Simulation summary

monoclinic Si₄WZr in C2/m; LDA; cell volume per atom: 15 Å³/atom
trigonal Cu₃Se₂Te in P3m1, +2% biaxial strain parallel to (0001); PET-OMAD-S (machine-learned potential); cell volume per atom: 21 Å³/atom
monoclinic yttrium sesquioxide (Y₂O₃) in P2₁/m; vdW-DF-cx; cell volume per atom: 14 Å³/atom; vs experimental value: Y2O3 (Ia-3): volume = 14.90 Å³/atom (295 K, diffraction)
orthorhombic AuIn₄Ni₆Pd in Pmm2; PET-OMat-S (machine-learned potential); cell volume per atom: 17 Å³/atom
Ga4Al2SbPAs4 in C2, -1% biaxial strain in the (001) plane; PET-MAD-S 1.6+D3(BJ) (machine-learned potential); cell volume per atom: 23 Å³/atom
monoclinic Ga₃InO₆ in Cm; SevenNet-0 (machine-learned potential); cell volume per atom: 12 Å³/atom
cubic Ca₂F₆KRb in Fm-3m; vdW-DF2; cell volume per atom: 18 Å³/atom
wurtzite BAs in P63mc, +2.4% biaxial strain in the (0001) plane; PBEsol; cell volume per atom: 14 Å³/atom; vs experimental value: unstrained BAs (F-43m): volume = 13.63 Å³/atom (diffraction)
cubic BiHfLiO₆Ti in F-43m, 9 GPa; PET-OMat-S (machine-learned potential); cell volume per atom: 12 Å³/atom
trigonal Al₄MoPt₂Ru₂ in P3m1; r²SCAN; cell volume per atom: 17 Å³/atom
4H-carborundum; PET-OMAD-S (machine-learned potential); cell volume per atom: 10 Å³/atom; vs experimental value: SiC (R3m): volume = 10.35 Å³/atom (diffraction)
Mg3Pb3Zn2S8 in C2/m; MACE-MPA-0+D3(BJ) (machine-learned potential); cell volume per atom: 21 Å³/atom
MnZn5O6 in Cm; r²SCAN (remark: not the ground state); cell volume per atom: 12 Å³/atom
orthorhombic B₂CCdGe in Pmn2₁; PBEsol; cell volume per atom: 14 Å³/atom
Ti7Nb in Im-3m; PET-MAD-S 1.6 (machine-learned potential); cell volume per atom: 17 Å³/atom
AlW2Mo3 in Pm, +2% biaxial strain in the (100) plane; PET-MAD-S 1.6 (machine-learned potential); cell volume per atom: 16 Å³/atom